Simulation summary

SevenNet-0 (machine-learned potential) run on Ir3PdSc2Si4 in P-4m2 finished: average volume per atom = 16.2 A^3/atom
PET-MAD-S 1.6 (machine-learned potential) run on Cs2PbTe2 in Ibam, +2.4% biaxial strain in the (001) plane finished: average volume per atom = 52.8 A^3/atom
r2SCAN run on AgK5O2Se in P4/mmm, -1% uniaxial strain along [001] finished: average volume per atom = 28.2 A^3/atom
PBEsol run on C5Hf2Nb2W in R-3m finished: average volume per atom = 11.3 A^3/atom
PBEsol run on Pd2PtSi4Zr in Pm finished: average volume per atom = 15.3 A^3/atom
r2SCAN run on NiSbU in P63/mmc (remark: doubtful: this method may have relaxed the cell to another structure than the given one) finished: average volume per atom = 19.3 A^3/atom
MACE-MPA-0 (machine-learned potential) run on Ca2Cu4Ge3Sc in P-4m2 finished: average volume per atom = 18.5 A^3/atom
MACE-MPA-0 (machine-learned potential) run on Au4Bi4Cu in I-42m finished: average volume per atom = 24.9 A^3/atom
HSE06+D3 run on ZnAl2S4 (zinc thioaluminate) in P-3m1 finished: average volume per atom = 20.3 A^3/atom; vs measured: ZnAl2S4 (Fd-3m): volume 17.88 Å³/atom (diffraction)
SevenNet-l3i5 (machine-learned potential) run on NiTiO3 (nickel titanate) in R32, -3% biaxial strain in the (0001) plane (remark: not the ground state) finished: average volume per atom = 10.0 A^3/atom; vs measured: unstrained NiTiO3 (R-3): volume 10.08 Å³/atom (diffraction)
r2SCAN run on As6Ca4Cu8GePb in I-42m finished: average volume per atom = 18.1 A^3/atom
PBEsol run on Rb2PbCd2Se4 in C2/m, at 6 GPa finished: average volume per atom = 26.0 A^3/atom
r2SCAN run on As2N2Nb3Ta in Cm finished: average volume per atom = 14.1 A^3/atom
HSE06 run on CoCuTa2 in I4/mmm finished: average volume per atom = 14.5 A^3/atom
BEEF-vdW run on Mg2NiS4 in Imma finished: average volume per atom = 19.5 A^3/atom
LDA run on Ge2NbNi in P4/nmm, no spin finished: average volume per atom = 14.4 A^3/atom
PBEsol run on Al2Ga2NP3 in P3m1 finished: average volume per atom = 17.7 A^3/atom
PET-OMat-S (machine-learned potential) run on CoHfF6 in R-3 finished: average volume per atom = 16.5 A^3/atom
rVV10 run on C4H4TlI3N2 in P-1, +1.5% uniaxial strain along [010] finished: average volume per atom = 20.3 A^3/atom
CHGNet 0.3.0 (machine-learned potential) run on MgLa2CoO6 in R-3, -0.8% uniaxial strain along [0001] finished: average volume per atom = 11.7 A^3/atom
PBEsol run on HfMn3Ta2 in I4/mmm, I4/mmm order with 56% unlike pairs finished: average volume per atom = 14.3 A^3/atom
PBEsol run on CoFe6 in R-3m finished: average volume per atom = 10.9 A^3/atom
r2SCAN run on Ta3Ti2W3 in Immm finished: average volume per atom = 16.8 A^3/atom
PBEsol run on Cu7Ti5 in P-3m1 finished: average volume per atom = 13.6 A^3/atom
PBEsol run on HfO8Sn3 in C2/m finished: average volume per atom = 12.3 A^3/atom
r2SCAN run on Mo2Nb4Ta3 in P-3m1, at 8 GPa finished: average volume per atom = 16.8 A^3/atom
mBEEF run on Ta5MoSi2 in P-4m2 finished: average volume per atom = 15.7 A^3/atom
r2SCAN run on GaIn3Pt10Y2 in Amm2 finished: average volume per atom = 17.1 A^3/atom
PET-MAD-S 1.6 (machine-learned potential) run on RbAg2TlSe2 in Pmma finished: average volume per atom = 28.2 A^3/atom
r2SCAN run on AsGa2In2P2Sb in C2 finished: average volume per atom = 25.6 A^3/atom
r2SCAN run on AgInSn2Te4 in P2/m, +3% biaxial strain in the (100) plane finished: average volume per atom = 30.2 A^3/atom
SevenNet-0+D3(BJ) (machine-learned potential) run on BiCdInTe in R3m finished: average volume per atom = 36.7 A^3/atom